According to HSE, Li4CaSc3 (space group Cmmm, No. 65) has a bulk modulus B of 31 GPa.
According to HSE, ordered Cs0.5Rb0.5HBr2 (space group I422, No. 97) has a bulk modulus B of 10 GPa.
At the PET-MAD-S 1.6 (machine-learned potential) level, HfV4W4 (space group Imm2, No. 44) shows a bulk modulus B of 186 GPa.
At the MACE-MPA-0 (machine-learned potential) level, Fe2RuIr8 (space group C2/m, No. 12) (remark: not the ground state) shows a bulk modulus B of 349 GPa.
At the GGA-PBEsol level, CaScSe2 (space group P4/nmm, No. 129) shows a bulk modulus B of 67 GPa.
At the PET-OMAD-S (machine-learned potential) level, La4Ag3Cu (space group P4/mmm, No. 123) shows a bulk modulus B of 57 GPa.
According to SevenNet-l3i5 (machine-learned potential), rock-salt ZnO has a bulk modulus B of 172 GPa. In the lab, ZnO (Fm-3m) shows a bulk modulus of 194 GPa (powder, 300 K, high-pressure X-ray diffraction).
At the GGA-PBEsol level, TiWB2 (space group Pmc21) shows a bulk modulus B of 297 GPa.